CuSbN₂ in I4̄2d, tetragonal
functional: GAM
Voigt–Reuss–Hill shear modulus: 48.05 GPa
Hill-averaged Young's modulus: 124.8 GPa
C11: 135.2 GPa
C12: 77.49 GPa
C13: 86.44 GPa
C33: 164.5 GPa

W2B3 in Imm2
functional: r²SCAN
remark: without LO-TO splitting
highest optical phonon frequency at Γ: 824 cm^-1

Pb₂HgSTe₂ in Imm2, orthorhombic
functional: MACE-MPA-0 (machine-learned potential)
remark: without LO-TO splitting
highest optical phonon frequency at Γ: 178 cm^-1

ordered CuBS₁.₅Se₀.₅ in C2, monoclinic
functional: GGA-PBEsol
volume per atom: 14 Å³ per atom

Cs4KNaAt6 in C2/m
functional: GGA-PBEsol
volume per atom: 52 Å³ per atom

YAlB in Cmcm, orthorhombic
functional: r²SCAN+D3(BJ)
volume per atom: 17 Å³ per atom

ferroelectric LiTaO₃ in R3c, rhombohedral
functional: r²SCAN+D3(BJ)-ATM
volume per atom: 10 Å³ per atom
lab value: volume 10.56 Å³/atom (diffraction)

ordered Hf₀.₅Zr₀.₅Zn in P4mm, tetragonal
functional: HSE
volume per atom: 19 Å³ per atom

Sc₂Zr₂FeRuCo₂ in I4mm, tetragonal
functional: AM05
mean density of states in a window of roughly ±0.4 eV centred on E_F: 0.534 states/eV per atom
formation energy referenced to the P4mm phases of ScZrRuCo and ScZrFeCo: 5.983 meV atom⁻¹

SiN₂ in Pa3̄, cubic, +1.5% uniaxial strain along [110], other dimensions held
functional: MACE-MPA-0+D3(BJ) (machine-learned potential)
energy difference ΔE with respect to the unstrained lattice: 3.204 meV atom⁻¹
uniaxial normal stress (compression negative): 9.020 GPa

Co₃Si in P6₃/mmc, hexagonal, -2.4% uniaxial strain along [0001]
functional: GFN1-xTB (tight binding)
lowest zone-center optical phonon frequency (negative if imaginary): 87.41 cm^-1

Rb₂NbF₄ in I4/mmm, tetragonal
functional: r²SCAN
volume per atom: 18 Å³ per atom